| Compound | Space group | System | Method | Remark | Result | lab value |
|---|---|---|---|---|---|---|
| cristobalite-like boron phosphate | - | - | BLYP | - | static dielectric constant κ 5.0 | - |
| orthorhombic Ba4O10Ru3 | Cmce, No. 64 | - | r2SCAN+D4 | - | ΔEf -2.20 eV per atom | - |
| rhombohedral TiF3 | R-3c | - | revPBE+D3 | - | cell volume per atom 14.5 Å³ per atom | volume = 14.53 Å³/atom (diffraction) |
| monoclinic Cu2O2Pb | C2/c, No. 15 | - | GGA-PBE | - | calculated direct band gap 0.81 eV | band gap = 1.7 eV (powder, optical measurement) |
| triclinic AgI3O9Pd | P-1, No. 2 | r²SCAN-relaxed geometry | HSE | it relaxed far from the starting structure | calculated direct band gap 3.37 eV | - |
| 211 MAX phase AlCNb2 | - | - | r2SCAN+rVV10 | without LO-TO splitting | highest optical phonon frequency at Γ 640 1/cm | - |
| Rb3Ta2AsS11 | Cc | - | r²SCAN | - | a-axis lattice constant 14.625 angstrom; b 13.113 angstrom; cell length c 9.742 angstrom; β 98.78 degrees | - |
| triclinic CsCuS6 | P-1, No. 2 | - | LAK | - | cell volume per atom 26.5 Å³ per atom | volume = 25.24 Å³/atom (diffraction) |
| hexagonal BaO9Si3Ti | P-6c2, No. 188 | - | r2SCANh | - | calculated band gap 4.70 eV | - |
| trigonal magnesium antimonide | - | structure relaxed with r2SCAN+rVV10 | HSE | - | calculated band gap 0.61 eV | band gap = 0.82 eV (0 K) |
| HfAu | P4/nmm | - | MACE-MPA-0 (a learned potential that was trained on PBE), at its own relaxed structure and not DFT's | - | ΔEf -0.55 eV per atom | - |
| orthorhombic lanthanum rhodate | Pnma, No. 62 | - | HSEsol | - | calculated direct band gap 2.13 eV | band gap = 1.35 eV |
| cesium silver indium chloride double perovskite | - | - | HSE | - | calculated band gap 2.62 eV | - |
| tetragonal copper iron selenide | P-42m, No. 111 | - | rVV10 | - | cell volume per atom 21.2 Å³ per atom | CuFeSe2 (P-42c): volume = 21.12 Å³/atom (diffraction) |
| monoclinic Li2SO4·H2O | P2_1, No. 4 | - | LDA | of the electrons alone, at long wavelengths | real part of the refractive index 1.54; optical anisotropy Δn 0.0460 | refractive index = 1.483 (at 589 nm, greatest principal value), size of the birefringence = 0.024 (single crystal, at 1064 nm) |
| monoclinic CuHgO6Se2 | P2_1/c, No. 14 | - | HSEsol | - | a-axis lattice constant 7.498 angstrom; b 10.440 angstrom; cell length c 7.404 angstrom; β 95.00 degrees | - |
| orthorhombic Ba3Se7Th | Imm2, No. 44 | structure relaxed with r2SCAN+rVV10 | r2SCAN0 | - | calculated direct band gap 2.64 eV | - |
| chalcopyrite copper indium sulfide | - | - | r2SCAN0 | the highest of several in any direction | Γ-point LO phonon wavenumber 362 1/cm | - |
| hexagonal barium manganite | P6_3mc, No. 186 | - | HSE | in its own antiferromagnetic order | magnetic moment per atom 0.00 μB per atom | - |
| B2 RuTi | Pm-3m, No. 221 | - | MACE-MPA-0 (a learned potential that was trained on PBE), at its own relaxed structure and not DFT's | - | ΔEf -0.77 eV per atom | formation enthalpy = -154 kJ/mol (by calorimetry) |
| rock salt scandium nitride | Fm-3m, No. 225 | - | RPBE | - | cell volume per atom 11.7 Å³ per atom | volume = 10.94 Å³/atom (diffraction) |
| antifluorite potassium selenide | - | - | rVV10 | - | ΔEf -1.16 eV per atom | formation enthalpy = -394 kJ/mol (298 K, thermochemical tables) |
| cubic La3Se4 | I-43d, No. 220 | - | r2SCAN0 | - | cell volume per atom 26.8 Å³ per atom | volume = 26.56 Å³/atom (diffraction) |
| cubic Hf3N4 | I-43d | - | rev-vdW-DF2 | - | bulk elastic modulus 246 GPa | bulk modulus = 227 GPa (powder, compression measurements) |